DFT results

Calculations on SrGa3Si in I4mm with DFT (PBEsol) yield a min. optical phonon freq. at Γ (imag. as negative) of 84.76 cm^-1, an ab-plane electron-phonon resistivity at room temperature of 12.61 micro-ohm cm, a phonon-limited electrical resistivity ρc at room temperature of 62.17 micro-ohm cm, a dimensionless electron–phonon coupling λel-ph of 0.387 and an electron mean free path at room temperature of 11.35 nm.
Calculations on SnCsFBr2 in #11 with hybrid DFT (HSE06) yield a computed VBM–CBM gap of 3.61 eV.
Calculations on HfZr3V4Ge4 in I4mm with PET-MAD-S 1.6 (machine-learned potential) (remark: without LO-TO splitting) yield a highest Γ-point phonon frequency of 298 cm^-1.
With DFT (LDA), we obtain for NbO in #221 (+1% uniaxial strain along [111], other dimensions held) a mean density of states in a window of roughly ±0.2 eV centred on EF of 0.395 states/eV per atom, a strain-induced change in total energy of 1.716 meV/atom and a σ (uniaxial, tension positive) of 4.382 GPa.
With MACE-MPA-0 (machine-learned potential), we obtain for ordered Mg0.5Zn0.5O in #156 a volume per atom of 12.3 Å³ per atom.
With RPA@r²SCAN, we obtain for GaAsO4 in #65 a ΔHf of -1.73 eV/atom. Experimentally, GaAsO4 (P3121) has a formation enthalpy of -240.6 kcal/mol (298 K).
Calculations on In2AlNAs2 in I-4m2 with DFT (PBEsol) yield a ΔHf of -0.09 eV/atom.
With hybrid DFT (HSE06), we obtain for ZnAu2MgBa in #119 a volume per atom of 24.4 Å³ per atom.
With PET-OMat-S (machine-learned potential), we obtain for Sn4AuPt in #123 a min. optical phonon freq. at Γ (imag. as negative) of 35.69 cm^-1.
With DFT (r2SCAN), we obtain for ordered AlAs0.5P0.5 in #160 a mass per unit volume of 3.060 g/cm^3, a mean nearest-neighbour distance of 2.399 Å, a lattice parameter along the a axis of 3.944 Å, a lattice constant c of 38.64 Å and a mean distance between the phosphorus site and the 4 closest atoms of 2.394 Å.
With DFT (PBEsol), we obtain for Pd5PtAs in #123 (remark: without LO-TO splitting) a highest Γ-point phonon frequency of 252 cm^-1.
Calculations on BiZr2Sc2Sb in #107 with DFT (r2SCAN) (remark: without LO-TO splitting) yield a highest Γ-point phonon frequency of 228 cm^-1.
With DFT (r2SCAN), we obtain for Sn5PbSe6 in #12 a volume per atom of 27.6 Å³ per atom.
Calculations on beta-InSe (+2% uniaxial strain along [1-100], other dimensions held) with r²SCAN+D3(BJ)-ATM yield a computed VBM–CBM gap of 0.72 eV. Measurements on unstrained InSe (P63/mmc) find a band gap of 1.34 eV (single crystal, 17 K, optical absorption edge).
With PET-OMat-S (machine-learned potential), we obtain for AlCu2Hf in #225 (on the lattice of TiCu2Al) a min. optical phonon freq. at Γ (imag. as negative) of 163.1 cm^-1.
With DFT (LDA), we obtain for Ga3AuBa in #107 a ΔHf of -0.58 eV/atom.